DFT results

r2SCAN+rVV10 gives Cr2Ta2C3 (C2/m, monoclinic) ((010) biaxial strain, ε = +2%) a V/N of 11.1 Å³ per atom.

Experimentally, In0.5Al0.5P (zincblende random alloy, F-43m) has a smallest direct gap of 2.6 eV (film, low-temperature optical absorption). M11 predicts that ordered In0.5Al0.5P (R3m, rhombohedral) ((11-20) biaxial strain, ε∥ = +3%, ε⊥ = 0) has a calculated lowest direct bandgap of 6.452 eV.

DFT-PBEsol predicts that TiRuNiAl (F-43m, cubic) (remark: without LO-TO splitting) has a highest phonon wavenumber at q = 0 (without LO–TO splitting) of 327 1/cm.

AM05 gives Na2LaO6I (R-3, rhombohedral) a hole eff. mass (directional harmonic avg.) of 2.095 mₑ.

PBEsol+DMFT predicts that Ni2RhAl (P4/mmm, tetragonal) (keeping the Pt2RhAl lattice) has a long-time d-shell moment in the paramagnet (maximum over sites) of 0.388 μB, a highest instantaneous on-site magnetic moment of the d electrons of 1.183 μB and an effective mass enhancement of 2.258.

RPA@r2SCAN gives gallium orthovanadate (GaVO4) (F-43m, cubic) a formation energy per atom of -2.13 eV/atom.

DFT-r2SCAN predicts that NaTe (R3m, rhombohedral) has a calculated band gap of 0.41 eV.

SevenNet-l3i5 (machine-learned potential) predicts that FeCo2Rh (I-4m2, tetragonal) (pressurized to 4 GPa) has a lowest q = 0 optical phonon frequency ν_opt (minus sign if imaginary) of 92.66 1/cm.

MACE-MPA-0 (machine-learned potential) predicts that PrIrPt (Imma, orthorhombic) has a V/N of 19.7 Å³ per atom.

PET-MAD-S 1.6 (machine-learned potential) predicts that NH4At (Imm2, orthorhombic) ((001) biaxial strain, ε = -2%) has a ΔE vs. the undeformed cell of 0.777 meV/atom and a mean in-plane stress (negative in compression) of -0.351 GPa.

optB88-vdW predicts that ordered Sr0.5Ca0.5O (I4_1/amd, tetragonal) has a bulk modulus K of 103 GPa.

In experiments on unstrained MnNi3 (Cu3Au type (L1_2), Pm-3m), the saturation moment per atom is 1.02 μB. TM gives L12 MnNi3 (Pm-3m, cubic) (+2% strain along [001], no Poisson relaxation) a net spin moment of 1.30 μB per atom.

Experiment gives In5P2As3 (alloy, F-43m) a band gap of 0.79 eV (film, 77 K, photoluminescence). DFT-PBEsol gives In5P2As3 (C2) a calculated band gap of 0.00 eV.

PET-MAD-S 1.6 (machine-learned potential) predicts that K2CuCl (Cmcm, orthorhombic) has a bulk modulus K of 15 GPa.

PBEsol+DMFT gives V5Pd (Cmmm, orthorhombic) a long-time d-shell moment in the paramagnet (maximum over sites) of 0.358 μB, a highest instantaneous on-site magnetic moment of the d electrons of 1.989 μB and an effective mass enhancement of 1.307.

DFT (LDA) predicts that La4O4TeS (Cmmm, orthorhombic) (remark: doubtful) has an effective mass of electrons of 0.66 mₑ.